Compound & Symmetry & Case & Method & Remark & Theoretical band gap [eV] & experiment \\
\hline
Ti4Si3Ge & P2/m & +1.5% uniaxial strain along [100] & r²SCAN+rVV10 & - & 0.00 & - \\
Sn$_4$SeS$_3$ & P$\bar{1}$, triclinic & - & r²SCAN0 & - & 1.37 & SnS0.75Se0.25 (alloy, orthorhombic, Pnma): smallest direct gap 1.2 eV (film, UV-Vis transmission) \\
Xe & Fm-3m & at 4 GPa & TASK & - & 8.85 & Xe (solid) at ambient pressure: band gap 9.3 eV (at normal density) \\
Sr$_4$MgZn$_3$Ge$_4$ & C2/c, monoclinic & - & HSE06 hybrid DFT & - & 0.00 & - \\
MgC2 & P42/mnm & +3% biaxial strain in the (100) plane, other dimensions held & HSE06 hybrid DFT & - & 4.02 & - \\
Co$_3$Ag$_3$Cu & Cm, monoclinic & - & optB88-vdW & - & 0.00 & - \\
MnAl & Pm-3m & +1% biaxial strain in the (110) plane, other dimensions held & DFT-LDA & - & 0.00 & - \\
Pt$_2$PbGa$_2$ & P6$_3$/mmc, hexagonal & on the lattice of Pt2PbSi2 & BEEF-vdW & - & 0.00 & - \\
Mg$_4$MnPd$_5$ & P4/mmm, tetragonal & - & HSE06 hybrid DFT & not the ground state & 0.00 & - \\
C$_6$H$_{10}$F$_6$N$_2$Si & P2/c, monoclinic & - & HSE06+D3 & - & 5.59 & - \\
Sr2OsBiO6 & R-3 & on the lattice of Ba2OsBiO6 & GW (G0W0@r²SCAN) & - & 1.62 & - \\
S$_8$O & Pca2$_1$, orthorhombic & at 8 GPa & LMBJ & - & 2.43 & - \\
PNO$_2$Cl$_6$ & C2/m, monoclinic & - & HSE06+D3(BJ) & - & 2.08 & - \\
Al$_4$Te$_3$O$_3$ & Cm, monoclinic & - & r2SCAN meta-GGA & - & 1.96 & - \\
AgSc$_2$AsSe$_2$ & I$\bar{4}$m2, tetragonal & on the lattice of AgIn2AsSe2 & HSE06 hybrid DFT & - & 1.90 & - \\
Nb$_5$Te$_4$ & I4/m, tetragonal & - & GGA-PBEsol & - & 0.00 & - \\